Calculated properties

DFT-PBE run on trigonal ReMoS₃Se (P3m1, trigonal) finished: density of states within about 0.4 eV of the Fermi level = 0.456 states/eV per atom, spin polarisation near the Fermi level = 11.01 %, largest spin moment on one atom = 0.453 μB
DFT (LDA) run on C11b niobium disilicide, -0.5% biaxial strain in the (001) plane finished: strain normal to the (001) plane = 0.253 %
rVV10 run on GeBi4Te7 (P-3m1), -1.5% uniaxial strain along [1-100] (remark: without LO-TO splitting) finished: top optical phonon = 140 cm-1
DFT-PBE run on 2H-gallium phosphide, on the lattice of AlP finished: calculated smallest direct gap = 1.313 eV; vs experiment: GaP (P63mc): band gap 2.19 eV (nanostructure, film, 10 K, photoluminescence excitation)
DFT (LDA) run on MnFeCo3Ni3 (P-4m2) finished: net moment = 1.24 μB/atom
DFT-PBE run on monoclinic RuCoNa₂O₄ (C2/m, monoclinic), +0.8% biaxial strain in the (100) plane finished: volume = 10.9 Å³/atom
MACE-MPA-0 (machine-learned potential) run on ZrSe2 (P42/nmc) finished: volume = 24.3 Å³/atom
GLLB-SC run on CdZnSSe (P3m1), -3.6% uniaxial strain along [0001] finished: calculated band gap = 2.59 eV; vs experiment: Cd0.5Zn0.5S0.5Se0.5 (wurtzite, P63mc): band gap 2.43 eV (film, 300 K, optical transmission)
DFT-r2SCAN run on CuSe (Cmcm), +2.25% uniaxial strain along [001], other dimensions held finished: density of states within about 0.4 eV of the Fermi level = 0.336 states/eV per atom, energy relative to the unstrained cell = 3.467 meV/atom, uniaxial stress, positive in tension = 2.570 GPa
GW (G0W0 from PBE) run on trigonal B₃PSb₂ (P3m1, trigonal) finished: calculated smallest direct gap = 1.450 eV
DFT-PBE run on Cu2CdSnO4 (P-3m1), +0.8% biaxial strain in the (11-20) plane (remark: doubtful: the average over energy may be far from the value at the Fermi level itself, and can even change the other way) finished: density of states within about 0.2 eV of the Fermi level = 0.613 states/eV per atom
MACE-MPA-0 (machine-learned potential) run on tetragonal InFeCo₂ (P4/mmm, tetragonal) finished: elastic constant C44 = 102.8 GPa, Poisson's ratio (Hill average) = 0.285, longitudinal speed of sound in a polycrystal = 5.243 km/s, transverse speed of sound in a polycrystal = 2.873 km/s, elastic Debye temperature = 400.8 K
DFT-PBEsol run on rhombohedral GeSi₉ (R3m, rhombohedral), +2% uniaxial strain along [1-100] finished: hole mass (harmonic mean over directions) = 0.195 m_e
PET-MAD-S 1.6 (machine-learned potential) run on tetragonal perovskite lead titanate, -0.5% uniaxial strain along [001] finished: volume = 13.0 Å³/atom; vs experiment: unstrained PbTiO3 (P4mm): volume 12.62 Å³/atom (298 K, diffraction)
DFT-r2SCAN run on CuZn2GaS4 (I-42m), +2% uniaxial strain along [001] finished: volume = 19.2 Å³/atom; vs experiment: unstrained CuZn2GaS4 (I-42m): volume 19.03 Å³/atom (299 K, diffraction)
DFT (LDA) run on tetragonal AlBi₂Pd₃Cl₂ (I4̄m2, tetragonal) finished: energy of formation = -0.55 eV/atom